{"compound": "GaBPSb", "space_group": "P3m1, trigonal", "system": "-1.5% uniaxial strain along [0001]", "method": "DFT-PBEsol", "single-crystal elastic constant C33 [GPa]": 253.9, "single-crystal elastic constant C44 [GPa]": 47.55, "energy relative to the unstrained structure [meV atom⁻¹]": 3.426, "νH": 0.224, "longitudinal acoustic velocity (polycrystalline average) [km s⁻¹]": 5.981, "vt (polycrystal) [km s⁻¹]": 3.566}
{"compound": "BeZnSeTe", "space_group": "R3m, rhombohedral", "method": "DFT-PBEsol", "single-crystal elastic constant C33 [GPa]": 127.5, "single-crystal elastic constant C44 [GPa]": 29.99, "νH": 0.270, "longitudinal acoustic velocity (polycrystalline average) [km s⁻¹]": 4.556, "vt (polycrystal) [km s⁻¹]": 2.557, "ΘD (elastic) [K]": 301.7}
{"compound": "HfTa₃C₄", "space_group": "P4/mmm, tetragonal", "method": "DFT-PBEsol", "single-crystal elastic constant C33 [GPa]": 687.4, "single-crystal elastic constant C44 [GPa]": 182.8, "νH": 0.221, "longitudinal acoustic velocity (polycrystalline average) [km s⁻¹]": 6.559, "vt (polycrystal) [km s⁻¹]": 3.927, "ΘD (elastic) [K]": 578.0}
{"compound": "RuO₂", "space_group": "P4₂/mnm, tetragonal", "method": "DFT-PBEsol", "single-crystal elastic constant C33 [GPa]": 580.0, "single-crystal elastic constant C44 [GPa]": 115.3, "highest zone-center phonon frequency of the computed cell [cm-1]": 716.1, "νH": 0.347}
{"compound": "Ta₂WCN₂", "space_group": "P6̄m2, hexagonal", "method": "DFT-PBEsol", "single-crystal elastic constant C33 [GPa]": 769.6, "single-crystal elastic constant C44 [GPa]": 230.6, "orientationally averaged unscreened plasma frequency [eV]": 2.345, "ħω_p,ab [eV]": 2.814, "ħω_p,c [eV]": 0.812, "bulk resistivity × MFP, directional mean [10⁻¹⁶ Ω m²]": 26.00}
{"compound": "ordered Sc₀.₇₅Al₀.₂₅N", "space_group": "I4/mmm, tetragonal", "system": "+1% biaxial strain in the (001) plane", "method": "DFT-PBEsol", "single-crystal elastic constant C33 [GPa]": 446.7, "single-crystal elastic constant C44 [GPa]": 178.9, "energy relative to the unstrained structure [meV atom⁻¹]": 2.627, "mean biaxial stress (tension positive) [GPa]": 4.158, "νH": 0.194, "longitudinal acoustic velocity (polycrystalline average) [km s⁻¹]": 9.941}
{"compound": "AgGaTe₂", "space_group": "I4̄2d, tetragonal", "method": "DFT-PBEsol", "single-crystal elastic constant C33 [GPa]": 62.06, "single-crystal elastic constant C44 [GPa]": 24.35, "νH": 0.336, "longitudinal acoustic velocity (polycrystalline average) [km s⁻¹]": 3.489, "vt (polycrystal) [km s⁻¹]": 1.734, "ΘD (elastic) [K]": 186.8, "measured": "longitudinal speed of sound = 2.99 km/s, Debye temperature = 182 K (calorimetric, low-temperature heat capacity)"}
{"compound": "Ta2WN3", "space_group": "P-6", "method": "DFT-r2SCAN", "single-crystal elastic constant C33 [GPa]": 616.9, "single-crystal elastic constant C44 [GPa]": 164.6, "orientationally averaged unscreened plasma frequency [eV]": 4.251, "ħω_p,ab [eV]": 4.416, "ħω_p,c [eV]": 3.899, "bulk resistivity × MFP, directional mean [10⁻¹⁶ Ω m²]": 13.74}
{"compound": "ordered Mg₀.₅Cd₀.₅Se", "space_group": "P4̄m2, tetragonal", "method": "DFT-PBEsol", "single-crystal elastic constant C33 [GPa]": 59.02, "single-crystal elastic constant C44 [GPa]": 21.74, "νH": 0.363, "longitudinal acoustic velocity (polycrystalline average) [km s⁻¹]": 3.939, "vt (polycrystal) [km s⁻¹]": 1.826, "ΘD (elastic) [K]": 203.7}
{"compound": "AlN", "method": "DFT-PBEsol", "single-crystal elastic constant C33 [GPa]": 355.5, "single-crystal elastic constant C44 [GPa]": 111.7, "νH": 0.253, "empirically estimated Vickers hardness [GPa]": 18.09, "longitudinal acoustic velocity (polycrystalline average) [km s⁻¹]": 10.55, "vt (polycrystal) [km s⁻¹]": 6.068, "measured": "C33 = 390 GPa (wurtzite, 300 K), C44 = 120 GPa (wurtzite, 300 K), Poisson's ratio = 0.245 (ceramic, hot pressed, nearly 100% dense), Vickers hardness = 12 GPa (wurtzite, ceramic, 298 K), longitudinal speed of sound = 10127 m/s (wurtzite), transverse speed of sound = 6360 m/s"}
{"compound": "ordered In₀.₅Ga₀.₅P", "space_group": "P3m1, trigonal", "system": "+3.6% uniaxial strain along [0001]", "method": "DFT-PBEsol", "single-crystal elastic constant C33 [GPa]": 143.4, "single-crystal elastic constant C44 [GPa]": 31.62, "energy relative to the unstrained structure [meV atom⁻¹]": 12.39, "uniaxial tensile stress (negative in compression) [GPa]": 5.026, "νH": 0.249, "longitudinal acoustic velocity (polycrystalline average) [km s⁻¹]": 5.157}
{"compound": "MoGeSi", "space_group": "P4/nmm, tetragonal", "method": "DFT-PBEsol", "single-crystal elastic constant C33 [GPa]": 419.5, "single-crystal elastic constant C44 [GPa]": 180.3, "orientationally averaged unscreened plasma frequency [eV]": 2.312, "ħω_p,ab [eV]": 2.143, "ħω_p,c [eV]": 2.618, "bulk resistivity × MFP, directional mean [10⁻¹⁶ Ω m²]": 52.89}
{"compound": "β-cristobalite SiO₂", "space_group": "I4̄2d, tetragonal", "system": "+2.25% biaxial strain in the (001) plane", "method": "DFT-PBEsol", "single-crystal elastic constant C33 [GPa]": 75.55, "single-crystal elastic constant C44 [GPa]": 18.27, "energy relative to the unstrained structure [meV atom⁻¹]": 1.669, "mean biaxial stress (tension positive) [GPa]": 0.899, "νH": 0.050, "longitudinal acoustic velocity (polycrystalline average) [km s⁻¹]": 5.302, "measured": "unstrained SiO2 (amorphous, vitreous): Poisson's ratio = 0.17 (298 K); unstrained SiO2 (quartz, P3121): longitudinal speed of sound = 6.03 km/s"}
{"compound": "HfZrNb2N4", "space_group": "P-6m2", "method": "DFT-r2SCAN", "single-crystal elastic constant C33 [GPa]": 600.1, "single-crystal elastic constant C44 [GPa]": 137.0, "νH": 0.260, "longitudinal acoustic velocity (polycrystalline average) [km s⁻¹]": 7.409, "vt (polycrystal) [km s⁻¹]": 4.218, "ΘD (elastic) [K]": 623.8}
{"compound": "NaNCO", "space_group": "R3m, rhombohedral", "system": "+2.4% biaxial strain in the (0001) plane", "method": "DFT-PBEsol", "single-crystal elastic constant C33 [GPa]": 78.22, "single-crystal elastic constant C44 [GPa]": 1.98, "energy relative to the unstrained structure [meV atom⁻¹]": 1.511, "mean biaxial stress (tension positive) [GPa]": 0.850, "νH": 0.377}
{"compound": "Ta₂Mo₂CN", "space_group": "I4̄m2, tetragonal", "method": "DFT-PBEsol", "single-crystal elastic constant C33 [GPa]": 430.7, "single-crystal elastic constant C44 [GPa]": 137.0, "orientationally averaged unscreened plasma frequency [eV]": 4.303, "ħω_p,ab [eV]": 4.262, "ħω_p,c [eV]": 4.385, "bulk resistivity × MFP, directional mean [10⁻¹⁶ Ω m²]": 12.25}
{"compound": "ε-TiH₂", "space_group": "I4/mmm, tetragonal", "system": "at 6 GPa", "method": "DFT-PBEsol", "single-crystal elastic constant C33 [GPa]": 195.6, "single-crystal elastic constant C44 [GPa]": 28.43, "νH": 0.412, "longitudinal acoustic velocity (polycrystalline average) [km s⁻¹]": 7.256, "vt (polycrystal) [km s⁻¹]": 2.811, "ΘD (elastic) [K]": 503.3}
{"compound": "SnGeSi₄", "space_group": "I4̄m2, tetragonal", "method": "DFT-PBEsol", "single-crystal elastic constant C33 [GPa]": 128.2, "single-crystal elastic constant C44 [GPa]": 60.34, "νH": 0.233, "empirically estimated Vickers hardness [GPa]": 7.592, "longitudinal acoustic velocity (polycrystalline average) [km s⁻¹]": 6.228, "vt (polycrystal) [km s⁻¹]": 3.674}
{"compound": "ordered Sc₀.₅Al₀.₅N", "space_group": "P4̄m2, tetragonal", "method": "DFT-PBEsol", "single-crystal elastic constant C33 [GPa]": 226.8, "single-crystal elastic constant C44 [GPa]": 70.25, "νH": 0.346, "longitudinal acoustic velocity (polycrystalline average) [km s⁻¹]": 8.549, "vt (polycrystal) [km s⁻¹]": 4.147, "ΘD (elastic) [K]": 601.4}
{"compound": "TaWMoP₃", "space_group": "P3m1, trigonal", "method": "DFT-PBEsol", "single-crystal elastic constant C33 [GPa]": 488.0, "single-crystal elastic constant C44 [GPa]": 200.3, "orientationally averaged unscreened plasma frequency [eV]": 4.575, "ħω_p,ab [eV]": 4.224, "ħω_p,c [eV]": 5.208, "bulk resistivity × MFP, directional mean [10⁻¹⁶ Ω m²]": 12.70}
{"compound": "GaBP2", "space_group": "P-4m2", "system": "+1% biaxial strain in the (001) plane", "method": "DFT-PBEsol", "single-crystal elastic constant C33 [GPa]": 215.0, "single-crystal elastic constant C44 [GPa]": 98.81, "energy relative to the unstrained structure [meV atom⁻¹]": 2.084, "mean biaxial stress (tension positive) [GPa]": 2.158, "νH": 0.203, "longitudinal acoustic velocity (polycrystalline average) [km s⁻¹]": 7.648}
{"compound": "brucite MgH₂O₂", "system": "at 1.5 GPa", "method": "PBE+D3(BJ)", "single-crystal elastic constant C33 [GPa]": 96.43, "single-crystal elastic constant C44 [GPa]": 34.01, "νH": 0.212, "measured": "MgH2O2 (brucite, trigonal, P-3m1) at ambient pressure: C33 = 46.3 GPa (single crystal, 300 K, Brillouin scattering), C44 = 21.7 GPa (single crystal, 300 K, Brillouin scattering)"}
{"compound": "delafossite CuAlO₂", "space_group": "R3̄m, rhombohedral", "method": "DFT-r2SCAN", "single-crystal elastic constant C33 [GPa]": 607.3, "single-crystal elastic constant C44 [GPa]": 41.88, "νH": 0.296, "longitudinal acoustic velocity (polycrystalline average) [km s⁻¹]": 7.763, "vt (polycrystal) [km s⁻¹]": 4.175, "ΘD (elastic) [K]": 646.3}
{"compound": "LaSi₂Ge₂", "space_group": "P3̄m1, trigonal", "method": "DFT-r2SCAN", "single-crystal elastic constant C33 [GPa]": 117.8, "single-crystal elastic constant C44 [GPa]": 61.89, "orientationally averaged unscreened plasma frequency [eV]": 5.419, "ħω_p,ab [eV]": 5.639, "ħω_p,c [eV]": 4.951, "bulk resistivity × MFP, directional mean [10⁻¹⁶ Ω m²]": 12.15}